Crystal, Symmetry, Case, Theory, Remark, Result, experiment
ordered CdSe0.5Te0.5, Pmn2_1, -, PBEsol, -, effective mass of electrons 0.05 m_0, -
Fe2NiV6O18 (iron nickel vanadium oxide), P-1, -, PBE+U, -, magnetic moment 0.4 μ_B/atom, -
LiMoSO, R3m, at 15 GPa, PBEsol, -, atomic volume 11 Å³ per atom, -
In2GaAlN4, P3m1, -, PET-OMat-S (machine-learned potential), -, C44 62.09 GPa, -
ordered Ge1.5Si1.5N4, R3, +1.5% [0001]/[11-20] shear strain, PBEsol, -, E(ε) − E(0) 0.772 meV per atom; shear component of the stress tensor 1.584 GPa, -
GaAlB2N4, P3m1, -, PBEsol, -, effective mass of electrons 0.48 m_0, -
TiBiFe2O6 (titanium bismuth iron oxide), R3, -, LDA (VWN), -, magnetic moment 0.0 μ_B/atom, -
2H-SiC, P6_3mc, +1% equibiaxial strain in (0001), LDA, -, atomic volume 10 Å³ per atom, unstrained SiC (P63mc): volume = 10.34 Å³/atom (diffraction)
ordered In0.25Ga0.75N, P-4m2, -, GW (G0W0@PBE), -, theoretical lowest direct band-gap energy E_dir 1.606 eV, "In0.25Ga0.75N (alloy, P63mc): band gap = 2.55 eV (film, 105 nm, 295 K, optical transmission)"
Pb4S2SeTe, P2/m, -, optB88-vdW, doubtful, hole eff. mass (directional harmonic avg.) 0.139 m_0, -
ordered Ga0.5Al0.5N, Cm, -, PET-OMAD-S (machine-learned potential), -, enthalpy of formation -1.0 eV/atom, -
ordered Zr0.25Ti0.75O2, P-4m2, -1.2% equibiaxial strain in (110), PBE, -, E(ε) − E(0) 2.429 meV per atom; avg. in-plane stress (+ = tension) -2.424 GPa, -
Pt-In-Sn compound PtInSn, P4/mmm, -, r²SCAN, doubtful: it includes the strain energy of another functional's geometry, enthalpy of formation -0.5 eV/atom, -
ordered NbS1.5Se0.5, P3m1, -, rev-vdW-DF2, -, enthalpy of formation -1.1 eV/atom, -
GeSi4C4Sn, P3m1, "+1.5% biaxial strain in the (0001) plane, other dimensions held", LDA, doubtful, electronic DOS in a window of about ±0.2 eV centered on the Fermi energy 0.199 states/eV per atom, -
Pt-Fe compound Pt3Fe, Pm-3m, in the Ni3Fe lattice, PBE, -, bulk modulus B 808 GPa, -